Simulation summary

PBE gives Co2PtPd [Cmmm, #65] (uniaxial strain ε = +1% along [001]) a volume of 13.4 Å³ per atom.

PBE predicts that Ni2SbBr [P-4m2, #115] has a volume of 21.1 Å³ per atom.

PBEsol predicts that Zn3SeTe2 [P-3m1, #164] has a density of states within about 0.2 eV of the Fermi energy of 0.402 states/eV per atom.

MACE-MPA-0 (machine-learned potential) gives Ge2N2O [Cmc2_1, #36] ((100) biaxial strain, ε = -2.4%) a strain-induced change in total energy of 9.901 meV/atom and a half-trace of the in-plane stress tensor (compression negative) of -4.809 GPa.

LDA gives NiAs-type MoN [P6_3/mmc, #194] (uniaxial strain ε = +1% along [1-100]) a lattice parameter a of 2.839 Å, a c lattice constant of 5.599 Å, a theoretical density of 9.400 g/cm³, a mean nearest-neighbour distance of 2.151 Å, a shortest N nearest-neighbour distance of 2.151 Å and a maximum first-shell bond length around nitrogen of 2.153 Å. When unstrained MoN (hexagonal) is measured, the density is 9.18 g/cm³ (theoretical density).

PBE+U gives Mg2NiF6 [P4_2/mnm, #136] a lattice parameter a of 4.694 Å and a c lattice constant of 9.270 Å.

HSE06@PBE gives antimonselite (Sb2Se3) ((100) biaxial strain, ε = +3%) a calculated Eg of 1.44 eV. In experiments on unstrained Sb2Se3 (orthorhombic, Pnma), the band gap is 1.2 eV (0 K, approximate).

PBEsol predicts that β-Ge3N4 [P63/m] (started as P63/m) has an energy per atom referenced to the I-43d structure of -48.60 meV/atom.

PBEsol gives cubic PbHfO3 [Pm-3m] (started as Pm-3m) a volume of 14.0 Å³ per atom. Measurements on PbHfO3 (Pbam) find a volume of 14.12 Å³/atom (diffraction).

r²SCAN gives WRuC [R3m, #160] a heat of formation of 0.20 eV per atom.

PBEsol predicts that hexagonal La2O3 (remark: without LO-TO splitting) has an ω_max(Γ) of 439 cm^-1. Experimentally, La2O3 (P-3m1) has a highest zone-centre phonon of 408 cm⁻¹ (single crystal, Raman spectroscopy).

PET-OMat-S (machine-learned potential) gives Fe2CoPt5Ni2 [P4mm, #99] a bulk elastic modulus of 152 GPa.

PBEsol predicts that PdCo [R-3m, #166] ((0001) biaxial strain, ε = -2.25%) (remark: not the ground state) has a lattice parameter a of 2.585 Å, a c lattice constant of 12.84 Å, a theoretical density of 11.08 g/cm³, a mean nearest-neighbour distance of 2.585 Å, a shortest Co nearest-neighbour distance of 2.585 Å and a maximum first-shell bond length around cobalt of 2.609 Å.

PBE+D3(BJ) gives LuLaTe6 [Amm2, #38] (uniaxial strain ε = -1.2% along [100]) a density of states within about 0.2 eV of the Fermi energy of 0.243 states/eV per atom, a strain-induced change in total energy of 0.477 meV/atom and a σ_uniaxial (tensile > 0) of -0.569 GPa.

PBEsol predicts that SnGe6C [P3m1, #156] has a heat of formation of 0.26 eV per atom.

PBEsol predicts that TiCo6Ge6 [P6/mmm, #191] ((0001) biaxial strain, ε = -4.5%) (remark: doubtful) has a strain-induced change in total energy of 68.89 meV/atom.

r²SCAN predicts that MgZnGa4O8 [F-43m, #216] has a calculated Eg (direct) of 3.347 eV. Measurements on Zn0.5Mg0.5Ga2O4 (alloy, spinel, Fd-3m) find an optical gap of 4.75 eV (single crystal, pseudo-direct, optical absorption).

r²SCAN gives SiGe [R3m, #160] a calculated Eg of 0.68 eV. Experiment gives Si0.5Ge0.5 (alloy, amorphous) an optical gap of 1.43 eV (film, hydrogenated a-Si,Ge:H, about 50 at.% Ge, magnetron sputtered, Tauc plot).

PBEsol gives wurtzite MgTe (-3.6% biaxial (0001) strain at constant perpendicular cell length) (remark: without LO-TO splitting) an ω_max(Γ) of 292 cm^-1.

PBEsol predicts that Ta2NbW2C5 [C2/m, #12] has a heat of formation of -0.34 eV per atom.

PBEsol+D3(BJ) gives 2H-PbI2 ((0001) biaxial strain, ε = -3.6%) a me* of 0.26 m_e.

PBEsol gives a freestanding sheet of MoReSe3S (+2.4% uniaxial strain along the shortest lattice vector, other dimensions fixed) a mean nearest-neighbour distance of 2.456 Å, a height difference Δz between the highest and lowest atoms of 3.546 Å, a shortest Se nearest-neighbour distance of 2.485 Å and a maximum first-shell bond length around selenium of 2.568 Å.

r²SCAN gives NaBiNb2O6 [P4/mmm, #123] (at 10 GPa) a density of states within about 0.2 eV of the Fermi energy of 0.369 states/eV per atom.

HSE06 predicts that Nb2WMoO8 [C2/m] has a max. atomic spin moment ms of 1.218 Bohr magnetons.

PBEsol predicts that Al3As2Sb [P3m1, #156] (-4.5% biaxial (11-20) strain at constant perpendicular cell length) (remark: doubtful: the gap is so narrow that the bands may be crossed or inverted) has a calculated Eg (direct) of 0.914 eV.

PBE predicts that InGaAsBi [Pmm2, #25] ((100) biaxial strain, ε = +2.4%) has a density of states within about 0.2 eV of the Fermi energy of 0.188 states/eV per atom, a strain-induced change in total energy of 7.106 meV/atom and a half-trace of the in-plane stress tensor (compression negative) of 1.379 GPa.

SevenNet-0 (machine-learned potential) gives Hf2SiGeO8 [P2/m, #10] a heat of formation of -2.76 eV per atom.

MACE-MPA-0 (machine-learned potential) gives PdPtS2 [P-3m1] a heat of formation of -0.08 eV per atom.

PET-OMAD-S (machine-learned potential) gives Hf3Ta2Nb2N7 [R3m, #160] a volume of 10.8 Å³ per atom.

PET-OMat-S (machine-learned potential) gives SnGeS2 [P4/mmm, #123] a heat of formation of -0.28 eV per atom.

PET-MAD-S 1.6 (machine-learned potential) gives TaVCN [P4/mmm, #123] a bulk elastic modulus of 289 GPa.

r²SCAN predicts that In2GaAlO6 [Cm, #8] ((001) biaxial strain, ε = +2%) has a volume of 11.9 Å³ per atom.